Computed values

hexagonal Ga4SiC4 [P63mc, no. 186], +0.75% biaxial strain in the (0001) plane / HSE / lattice parameter along the a axis 3.324 Å / c-axis lattice parameter 22.61 Å / ρ 5.450 g/cm³ / mean NN distance 1.971 Å / distance from carbon to the closest atom in its first coordination shell 1.882 Å / largest C–ligand distance in the first coordination shell 2.178 Å
L12 FePd3 / TM / magnetic moment 1.1 μB per atom; vs experimental value: saturation moment per atom 1.09 μB (Cu3Au type, 0 K, ordered state)
triclinic C18H12Cl4 [P-1, no. 2] / r2SCAN+D3(BJ) / E_f -0.1 eV/atom
tetragonal ordered Mg1.5Hg0.5Au [P4/mmm, no. 123] / PET-OMat-S (machine-learned potential) / isotropic shear modulus μ (Hill approximation) 20.31 GPa / aggregate Young's modulus Y (VRH) 54.69 GPa / single-crystal elastic constant C11 80.66 GPa / single-crystal elastic constant C12 57.49 GPa / single-crystal elastic constant C13 54.03 GPa / single-crystal elastic constant C33 58.72 GPa
BiPO4 [I41/amd] / HSE / onset of the high-absorption region (α ≥ 10/μm) 6.083 eV / reflectance R at λ = 589 nm 9.609 % / refractive index n (λ = 589 nm) 1.899 / extinction coefficient at 589 nm 0.000 / refractive index n (λ = 193 nm) 2.664 / extinction coefficient at 193 nm 0.731
rhombohedral MgPb3S3Se [R3m, no. 160], +3% biaxial strain in the (0001) plane / BLYP / volume 28 Å³/atom
monoclinic ordered ZnSiP1.5Sb0.5 [C2, no. 5], on the lattice of Zn2Si2P3As / HSE / electron effective mass m* 0.30 m₀
WSnS3Se [Pm] / r2SCAN+rVV10 / calculated Eg 0.0 eV
trigonal Tl2Bi2Se5 [P-3m1, no. 164] / r2SCAN+rVV10 / DOS within ~0.2 eV of EF 0.280 states/eV per atom
hexagonal VNiGe [P-62m, no. 189] / r²SCAN / calculated Eg 0.0 eV
orthorhombic MnFeCo2Ni4 [Pmm2, no. 25], -1.5% biaxial strain in the (001) plane / MEAM (force field) / volume 11 Å³/atom
hexagonal ordered GaTe0.5Se0.5 [P63mc, no. 186] / r2SCAN+D3(BJ) / calculated Eg 0.9 eV; vs experimental value: GaTe0.5Se0.5 (alloy, monoclinic, C2/m): band gap 1.8 eV (nanostructure, photoluminescence)
hexagonal Ti2AlO [P63/mmc, no. 194] / GGA-PBEsol / volume 13 Å³/atom
tetragonal Ti6In2N [P4/mmm, no. 123] / PET-OMat-S (machine-learned potential) / single-crystal elastic constant C44 64.58 GPa / polycrystalline Poisson's ratio ν (Hill average) 0.327 / isotropic aggregate VP 5.534 km s⁻¹ / transverse elastic wave velocity in the polycrystal 2.808 km s⁻¹ / θD from the mean sound velocity 369.3 K
orthorhombic Cr2OSBr2 [Pmmn, no. 59], at 1 GPa / TM / magnetic moment 1.0 μB per atom
monoclinic Ca2TiSnPN3 [Pm, no. 6], on the lattice of Ca2ZrSnPN3 / r²SCAN / mean NN distance 2.222 Å / mean Ti-site bond distance (CN = 3) 2.067 Å
rhombohedral Ba4TiRu3O12 [R-3m, no. 166], at 7.5 GPa / PBEsol+DMFT / largest long-lived d-shell local moment in the paramagnetic state 1.109 μ_B / max. instantaneous d moment 1.798 μ_B / quasiparticle mass enhancement factor m*/mb 2.475
monoclinic ordered CuSn1.5Ge0.5Te3 [C2/m, no. 12] / AM05 (remark: doubtful: it includes the strain energy of another functional's geometry) / E_f -0.1 eV/atom
rhombohedral CdIn2SiO6 [R3, no. 146], +1.5% uniaxial strain along [0001] / r²SCAN / lattice parameter along the a axis 5.394 Å / c-axis lattice parameter 26.87 Å / ρ 6.859 g/cm³ / mean NN distance 1.914 Å / distance from indium to the closest atom in its first coordination shell 2.077 Å / largest In–ligand distance in the first coordination shell 2.336 Å
tetragonal MgAuZn2Ge [I4mm, no. 107] / GGA-PBEsol (remark: without LO-TO splitting) / ω_max(Γ) 240 cm-1
orthorhombic Co2N [Pnnm, no. 58] / RPA@PBEsol (remark: doubtful: it includes the strain energy of another functional's geometry) / E_f 0.3 eV/atom
Ta4Mo3 [P6/mmm] / GGA-PBEsol / lowest ω_opt(Γ) (< 0 if imaginary) 90.90 cm-1
hexagonal PuS [P63/mmc, no. 194], started as wurtzite / SevenNet-0 (machine-learned potential) / E_f -1.6 eV/atom; vs experimental value: PuS (Fm-3m): formation enthalpy -105 kcal/mol (298 K)
orthorhombic TiRu6Si5 [Cmmm, no. 65] / GGA-PBEsol / calculated Eg 0.0 eV